r2SCAN meta-GGA run on Ca2RuIrO6 in C2/m, #12 finished: cell volume per atom = 11 Å3/atom
r2SCAN meta-GGA run on InNb3O9 in P2_1/m, #11 finished: cell volume per atom = 12 Å3/atom
r2SCAN meta-GGA run on V4BC2 in Cmcm, #63 finished: cell volume per atom = 10 Å3/atom
r²SCAN+rVV10 run on Ni2Bi3 in R-3c finished: cell volume per atom = 22 Å3/atom
r2SCAN meta-GGA run on Cu2MgSiSe4 in Pmn2_1, #31 finished: cell volume per atom = 22 Å3/atom; vs experiment: volume 21.98 Å³/atom (293 K, diffraction)
r²SCAN+U run on NaNdFeWO6 in P2_1, #4 finished: cell volume per atom = 12 Å3/atom
DFT (PBEsol) run on Y3Cu3Sb4 in I-43d, #220 finished: cell volume per atom = 21 Å3/atom
r2SCAN meta-GGA run on ZrRh2Au in Fm-3m, #225 finished: cell volume per atom = 16 Å3/atom